{"formula": "ZnO2", "sg": "Pa-3", "observed": "ZnO2 (Pa-3): band gap = 4.6 eV (nanostructure, optical absorption)", "xc": "mTASK", "calculated maximum gap around the Fermi energy [eV]": 4.125, "calculated occupied-unoccupied gap [eV]": 4.125}
{"formula": "orthorhombic La3CuO6 (lanthanum copper oxide)", "sg": "Cmc21", "xc": "revPBE0", "calculated maximum gap around the Fermi energy [eV]": 3.031, "calculated occupied-unoccupied gap [eV]": 2.935, "maximum spin magnetic moment on a single atom [μ_B]": 0.949}